First-principles data

DFT (LDA) gives CaTi2O4-type MgAl₂O₄ (remark: doubtful: it includes the strain energy of another functional's geometry) a formation energy of -3.48 eV/atom. In the lab, MgAl2O4 (spinel, Fd-3m) shows a formation enthalpy of -549.5 kcal/mol (298.15 K, activity-corrected Al-Mg melt equilibrium).
HSEsol+SOC gives intermetallic SrPt₃Sn₂ in #191 a volume of 20.4 Å³/atom.
DFT-HSE06 gives Ti₂NbMoN₂ (titanium niobium molybdenum nitride) in #44 a density of states within about 0.2 eV of the Fermi level of 0.419 states/eV per atom.
DFT-PBEsol gives Cs₂CuPbF₆ (cesium copper lead fluoride) in #225 a density of states within about 0.2 eV of the Fermi level of 0.365 states/eV per atom, a spin polarisation near the Fermi level of -91.22 %, an elastic constant C11 of 54.95 GPa, an elastic constant C12 of 63.09 GPa, an elastic constant C44 of 20.17 GPa and a largest spin moment on one atom of 0.689 μB.
optB88-vdW gives hexagonal-diamond Ge ((112̄0) in-plane biaxial strain of +1.2%) a volume of 24.7 Å³/atom. Measurements on unstrained Ge (Fd-3m) find a volume of 22.64 Å³/atom (298 K, diffraction).
HISS+SOC predicts that InAlAsSb in #25 has a calculated smallest direct gap of 1.117 eV.
HSEsol gives Sc₃Y₂N₅ (scandium yttrium nitride) in #71 a calculated smallest direct gap of 1.413 eV.
rVV10 predicts that CrSiTe3 in R-3 (+2.4% uniaxial strain along [1-100], other dimensions held) has a magnetic moment of 0.60 μB/atom. Measurements on unstrained CrSiTe3 (R-3) find a saturation moment per atom of 0.572 μB (single crystal, 2 K, SQUID magnetometry).
DFT (LDA) predicts that Mg3CdO4 in Pmmm (+1.5% uniaxial strain along [100]) has a mean electronic relative permittivity of 3.890 and a long-wavelength refractive index (mean over directions) of 1.972.
r2SCAN+SOC gives intermetallic La₃ZnIn₂ in #123 ((001) in-plane biaxial strain of +2.25%) a density of states within about 0.2 eV of the Fermi level of 0.840 states/eV per atom, an energy relative to the unstrained cell of 5.196 meV/atom and a mean in-plane stress, positive in tension of 1.223 GPa.
HISS predicts that InGa₅N₅Sb in #156 has a calculated band gap of 0.00 eV.
SevenNet-l3i5 (machine-learned potential) gives SnPb₂O₆ (tin lead oxide) in #12 a transverse speed of sound in a polycrystal of 1.957 km/s and an elastic Debye temperature of 267.7 K.
DFT-PBEsol gives KRbH2F4 in I422 (at 2 GPa) a lowest optical phonon at the zone centre (negative if imaginary) of 76.56 cm⁻¹, a mean electronic relative permittivity of 2.019, a long-wavelength refractive index (mean over directions) of 1.421 and a birefringence (extraordinary less ordinary index) of -0.018.
DFT-r2SCAN gives BaTiF6 in R-3m (-1.2% uniaxial strain along [11-20]) a static dielectric constant of 10.4.
PET-OMAD-S (machine-learned potential) gives Ge₄SnS₃Se₂ in #44 a lowest optical phonon at the zone centre (negative if imaginary) of -77.30 cm⁻¹.
DFT-HSE06 gives CdHg2Zn2Se5 in Imm2 a calculated smallest direct gap of 0.871 eV.